At the HSE06 level, cubic PtHfSi (space group F-43m, no. 216) (at 5 GPa) shows a computed bandgap energy of 1.9 eV.
According to LDA, hexagonal Ca3NAs (space group P63/mmc, no. 194) has a computed bandgap energy of 0.6 eV.
According to HSE06, tetragonal Zn4SnSe5 (space group I-4, no. 82) has a computed bandgap energy of 2.0 eV.
At the HSE06 level, Hg2ZnSe3 (space group Imm2) shows a computed bandgap energy of 0.5 eV.
At the PBEsol level, rhombohedral HgMn4STe4 (space group R3m, no. 160) (on the lattice of Mg4HgSTe4) shows a computed bandgap energy of 0.0 eV.
According to GW (G0W0 from r²SCAN), tetragonal LiNaCs2Se2 (space group P-4m2, no. 115) has a computed bandgap energy of 4.1 eV.
According to PBEsol, Be2Zn3S2Se3 (space group R3m) has a computed bandgap energy of 2.0 eV.
According to r2SCAN, monoclinic Zn2CdTeSe2 (space group Cm, no. 8) has a computed bandgap energy of 1.3 eV.
Experimentally, unstrained V2O5 (orthorhombic alpha-V2O5, Pmmn) has an optical gap of 2.47 eV (powder, UV-Vis absorption). According to HSE06, α-V2O5 (space group Pmmn) (+1% biaxial strain in the (001) plane) has a computed bandgap energy of 3.3 eV.
According to r2SCAN, tetragonal SnSi5 (space group I-4m2, no. 119) (+2.4% uniaxial strain along [110]) has a computed bandgap energy of 0.3 eV.
At the r2SCAN level, tetragonal SnFCl (space group P4/nmm, no. 129) shows a computed bandgap energy of 2.7 eV.
At the rMS-RPBEl level, rhombohedral Rh4TaMg3 (space group R-3m, no. 166) shows a computed bandgap energy of 0.0 eV.
At the DD-r²SCANH level, hexagonal CuKS (space group P63/mmc, no. 194) shows a computed bandgap energy of 1.6 eV.
According to revTPSS, B5N3PAs (space group Imm2) has a computed bandgap energy of 0.3 eV.
At the r2SCAN level, AlAgZn (space group P-6m2) shows a computed bandgap energy of 0.0 eV.
At the PBEsol level, rhombohedral Al7P2As3Sb2 (space group R3m, no. 160) shows a computed bandgap energy of 0.2 eV.